With PBE0@PBE, we obtain for ZnSiS3 [Cc] (+3% uniaxial strain along [001], other dimensions held) a calculated band gap of 4.3 eV.
With GGA-PBEsol, we obtain for stishovite (silicon dioxide) [P42/mnm] (-3% uniaxial strain along [100]) a calculated band gap of 5.5 eV. Experiment gives unstrained SiO2 (P42/mnm) an optical gap of 8.75 eV (single crystal, 290 K, optical absorption threshold).